| Formula | Space group | System | Theory | Remark | Result | measured |
|---|---|---|---|---|---|---|
| Ru | Fm-3m | - | PBEsol | - | V/N 13.4 Å³/atom | Ru (P63/mmc): volume = 13.55 Å³/atom (diffraction) |
| MgSnO2 | P4mm | - | PBE+D3(BJ) | - | V/N 17.0 Å³/atom | - |
| RuPdGe2 | Pmn21 | -0.75% biaxial strain in the (100) plane | r2SCAN | - | V/N 15.2 Å³/atom | - |
| Ga4PAsSb2 | Cm | -1% biaxial strain in the (001) plane | SCAN | doubtful: the gap is so narrow that the bands may be crossed or inverted | calculated direct gap E_g,dir 0.047 eV | - |
| Sn2GePb | P-4m2 | - | PET-MAD-S 1.6 (machine-learned potential) | - | ΔH_f 0.10 eV atom⁻¹ | - |
| Zr2GeSiO8 | P-4m2 | -1.5% biaxial strain in the (100) plane | PBE0@PBE | - | calculated E_g 7.11 eV | - |
| NbP | P-6m2 | +1.5% biaxial strain in the (0001) plane, other dimensions held | PBEsol | - | lowest zone-center optical phonon frequency (negative if imaginary) 325.3 cm⁻¹ | - |
| In8PAs7 | I-42m | - | MACE-MPA-0+D3(BJ) (machine-learned potential) | - | Voigt–Reuss–Hill shear modulus 21.43 GPa; Hill Young's modulus E_H 57.46 GPa; single-crystal elastic constant C11 75.43 GPa; single-crystal elastic constant C12 52.48 GPa; single-crystal elastic constant C13 52.44 GPa; single-crystal elastic constant C33 75.01 GPa | - |
| Lu2In3Ga3 | Pmm2 | - | WC | - | ΔH_f -0.42 eV atom⁻¹ | - |
| tetragonal CrB | I41/amd | -0.5% uniaxial strain along [100] | CHGNet 0.3.0 (machine-learned potential) | - | V/N 8.3 Å³/atom | unstrained CrB (Cmcm): volume = 8.55 Å³/atom (diffraction) |
| Re3Mn3Sn2 | Pm | - | r2SCAN | doubtful: it includes the strain energy of another functional's geometry | ΔH_f 0.30 eV atom⁻¹ | - |
| YPb3 | Pm-3m | - | AM05 | - | mean density of states in a window of roughly ±0.2 eV centred on E_F 0.594 states/eV per atom; mean carrier speed at the Fermi energy 6.454 10⁵ m/s | - |